{"compound": "LiCa2AsO", "space_group": "P4/mmm, #123", "method": "PBEsol", "remark": "without LO-TO splitting", "highest optical phonon frequency at Γ [cm-1]": 415}
{"compound": "Ga2AlSb3", "space_group": "P3m1, #156", "method": "r2SCAN", "ρ_calc [g/cm³]": 5.059, "mean nearest-neighbour distance [Å]": 2.660, "lattice constant a [Å]": 4.351, "unit-cell edge length c [Å]": 10.65, "mean bond length between the Sb site and its 4 nearest neighbours [Å]": 2.663}
{"compound": "TmSc2O4I", "space_group": "P4/mmm, #123", "method": "SevenNet-l3i5 (machine-learned potential)", "formation energy [eV atom⁻¹]": -3.11}
{"compound": "Ti3MoCuNi", "space_group": "I4/mmm, #139", "method": "EAM (force field)", "remark": "doubtful: the cell and its end members may not have kept one structure", "mixing energy relative to Ti3MoCu2 and Ti3MoNi2 in the P4/mmm structure [meV per atom]": 0.801}
{"compound": "V5Pd", "space_group": "Cmmm, #65", "system": "at 3 GPa", "method": "PBEsol", "remark": "without LO-TO splitting", "highest optical phonon frequency at Γ [cm-1]": 298}
{"compound": "Al4PtNi", "space_group": "Cmmm, #65", "method": "PBEsol+SOC", "density of electronic states g(E) within roughly 0.2 eV on either side of the Fermi level [states/eV per atom]": 0.368}
{"compound": "Sr2NaLaIr", "space_group": "P4/mmm, #123", "system": "on the lattice of Sr2CaLaIr", "method": "r2SCAN", "density of electronic states g(E) within roughly 0.2 eV on either side of the Fermi level [states/eV per atom]": 0.583, "isotropically averaged Drude plasma energy [eV]": 2.912, "ωp (basal plane) [eV]": 2.910, "bare c-axis plasma frequency ωp,c [eV]": 2.917, "(ρλ)_avg over directions [10⁻¹⁶ Ω m²]": 29.30, "product of resistivity and electron mean free path in the ab plane [10⁻¹⁶ Ω m²]": 28.92}
{"compound": "HfZr2SiO8", "space_group": "P-42m, #111", "method": "MACE-MPA-0 (machine-learned potential)", "bulk modulus [GPa]": 237}
{"compound": "ordered WS0.5Se1.5", "space_group": "P3m1, #156", "method": "DD-PBE0", "theoretical electronic band gap [eV]": 1.33}
{"compound": "Rb3K3Hg3Te2Se", "space_group": "Imm2, #44", "system": "at 4 GPa", "method": "M08-HX", "theoretical smallest valence-to-conduction band gap at the same k-point [eV]": 4.633}
{"compound": "SrO2", "space_group": "Cmcm, #63", "system": "on the lattice of CaO2", "method": "MACE-MPA-0+D3(BJ) (machine-learned potential)", "remark": "without LO-TO splitting", "highest optical phonon frequency at Γ [cm-1]": 886, "experimental value": "unstrained SrO2 (I4/mmm): highest zone-centre phonon = 865 cm⁻¹ (powder, Raman)"}
{"compound": "Nb3FeRh2", "space_group": "P4/mmm, #123", "method": "vdW-DF2", "density of electronic states g(E) within roughly 0.2 eV on either side of the Fermi level [states/eV per atom]": 0.955, "spin polarization ratio near the Fermi energy [%]": 5.74, "largest local magnetic moment (spin contribution) [Bohr magnetons]": 0.826}
{"compound": "CrB4", "space_group": "Immm, #71", "system": "-0.8% biaxial strain in the (001) plane", "method": "r2SCAN", "density of electronic states g(E) within roughly 0.2 eV on either side of the Fermi level [states/eV per atom]": 0.089, "energy relative to the unstrained structure [meV per atom]": 1.966, "avg. in-plane stress (+ = tension) [GPa]": -5.524}
{"compound": "Co2HfSi2", "space_group": "I4/mmm", "system": "-1% biaxial strain in the (110) plane", "method": "r2SCAN", "volume [Å³ per atom]": 12.9}
{"compound": "YMn2Si2", "space_group": "I4/mmm", "method": "HSE06", "remark": "doubtful; without LO-TO splitting", "highest optical phonon frequency at Γ [cm-1]": 435}
{"compound": "InZn", "space_group": "I41/amd, #141", "method": "r2SCAN", "ρ_calc [g/cm³]": 7.413, "mean nearest-neighbour distance [Å]": 2.963, "lattice constant a [Å]": 4.191, "unit-cell edge length c [Å]": 9.194, "mean bond length between the Zn site and its 12 nearest neighbours [Å]": 3.061}